PBE run on LaCoSi (lanthanum cobalt silicide) (space group #129), (001) slab finished: electron work function = 2.13 eV; vs experimental value: LaCoSi (P4/nmm): work function = 2.7 eV
r²SCAN+rVV10 run on InSrSiH (space group #164) finished: volume = 21.2 Å³/atom
r2SCAN run on TlAs₂O₆ (space group #162) finished: theoretical bandgap energy = 1.52 eV
RPBE run on Tb-Ni-Cu-Sn compound TbNi₃CuSn (space group #160), (0001) slab (remark: on the Ni side of (0001), nearest to Ni) finished: DFT-RPBE CO dissociation barrier starting from the gas-phase molecule = 0.81 eV, activation barrier E_a for CO(ads) dissociation calculated with the RPBE functional = 2.50 eV, RPBE energy of the CO dissociation transition state relative to the gas-phase molecule and clean surface = 0.81 eV, E_ads(dissociated CO, adjacent fragments, RPBE) = 0.72 eV
r²SCAN-D4 run on CF₂(CN)₂ finished: crystal lattice energy = 43.8 kJ/mol, density = 1.72 g/cc
PBE run on LaPd (space group I41/amd) finished: E_form = -0.79 eV/atom; vs experimental value: LaPd (Cmcm): formation enthalpy = -150 kJ/mol (298 K, high temperature calorimetry)
r2SCAN run on Hf-Pd-Pt compound Hf₂PdPt₅ (space group #189), (101̄0) slab finished: surface energy γ = 2.22 J/m^2
r2SCAN run on Mg-Cu compound MgCu₃ (space group #59) finished: magnetic moment = 0.00 Bohr magnetons per atom
r²SCAN+rVV10 run on ZrH₂P₂O₆ (space group #147) finished: volume = 12.3 Å³/atom; vs experimental value: ZrH2P2O6 (P-3m1): volume = 12.89 Å³/atom (diffraction)
r²SCAN+U run on O3-CrLiO₂ finished: volume = 8.7 Å³/atom; vs experimental value: volume = 8.76 Å³/atom (diffraction)
r²SCAN+rVV10 run on ScAlF₆ (scandium aluminum fluoride) (space group #148) finished: density = 3.16 g/cc, energy relative to competing phases = -8 meV atom⁻¹, cohesive energy (E_coh) = 5.76 eV/atom
r²SCAN+rVV10 run on Rb-Li-Bi compound Rb₂LiBi (space group #63) finished: magnetic moment = 0.00 Bohr magnetons per atom
r²SCAN+rVV10 run on Ba₃Rb₆P₄S₁₆ (space group #120) finished: E_form = -1.31 eV/atom
r2SCAN run on CaLi₂GeO₄ (space group #121) finished: volume = 10.8 Å³/atom; vs experimental value: volume = 10.89 Å³/atom (diffraction)
r2SCAN run on La-Ru-Al compound LaRu₂Al₃ (space group #191) finished: density = 6.49 g/cc, cohesive energy (E_coh) = 5.11 eV/atom, DOS(E_F) = 0.772 per eV per atom
PBEsol run on Ba-Ir-Pt compound Ba₂IrPt₂ (space group #64) finished: volume = 24.2 Å³/atom
a hybrid's calculation of manganese's light (HSE06 ΔSCF on r²SCAN+U's structure, scaled to measurement) run on MgCN₂ (space group #166) finished: Mn²⁺ photoluminescence (PL) energy = 1.70 eV
r²SCAN+rVV10 run on Sc2SiI2 (space group R-3m) finished: theoretical bandgap energy = 0.00 eV
VASP (PBE+U) run on arsenic defect in GaN finished: defect energy level relative to the valence band maximum = 0.2697 eV, nonradiative hole capture barrier = 0.00325 eV, DLTS T_max = 128 K, electron capture coefficient (radiative) = 7.06 10⁻¹³ cm³/s
LDA run on NiLaGe₂Si (space group #107) finished: volume = 17.3 Å³/atom
r2SCAN run on CaNi2Al4Si3 (space group P-3m1) finished: density = 3.47 g/cc, energy relative to competing phases = 39 meV atom⁻¹, cohesive energy (E_coh) = 4.42 eV/atom, DOS(E_F) = 0.14 per eV per atom
r2SCAN run on EuOs₂P₂ (europium osmium phosphide) (space group #139) finished: magnetic moment = 1.37 Bohr magnetons per atom
a learned potential, on slabs that it relaxed and DFT didn't run on rutile-type PdF₂ (space group #136) finished: Wulff-averaged surface energy from slabs optimized by a machine learning interatomic potential without DFT relaxation = 0.63 J/m^2, surface area share of the dominant form in the equilibrium morphology (slabs relaxed by ML potential, not DFT) = 42 %, flatness of the Wulff polyhedron based on surface slabs relaxed only with a machine-learned force field = 1, Wulff shape elongation (MLIP-relaxed slabs, no DFT relaxation) = 1.04, ECS sphericity from MLFF-relaxed slabs without DFT relaxation = 0.94
r2SCAN run on CdBaOSe (space group #186) finished: average surface energy γ_avg of the Wulff particle = 0.54 J/m^2, degree of flatness of the equilibrium particle shape = 1, energy of formation for a particle 5 nanometres in size = -1.757 eV/atom
r²SCAN+rVV10, averaged at 300 K run on PbSiTeO₆ (space group #149) finished: avg. m_h* = 0.69 mₑ
PBE run on hexagonal MoP finished: E_form = -0.69 eV/atom
RPBE run on YRu₂Si₂ (yttrium ruthenium silicide) (space group #139), (001) slab finished: DFT (RPBE) adsorption energy for N* = 0.14 eV
r2SCAN run on RaBaPd2P2 (space group P21) finished: E_form = -1.04 eV/atom
VASP (RPBE) run on slab of palladium on rhodium on iridium (111) subjected to −2 percent strain finished: d-band center = -2.00 eV, lowest swap energy with the first subsurface layer = 0.49 eV, deviation of OH above the scaling line = 0.11 eV, ORR overpotential η_ORR = 0.586 V
DD-r²SCANH run on LiScO₂ (lithium scandium oxide) (space group #141) finished: E_g^dir − E_g (DD-r2SCANH) = 0.02 eV
r2SCAN run on full-Heusler InNi₂Sc finished: density = 7.65 g/cc, energy relative to competing phases = 0 meV atom⁻¹, cohesive energy (E_coh) = 4.39 eV/atom, DOS(E_F) = 0.58 per eV per atom
HSE06 run on BaNdAgS₃ (barium neodymium silver sulfide) (space group #63) (remark: 4f levels left out) finished: theoretical bandgap energy = 2.43 eV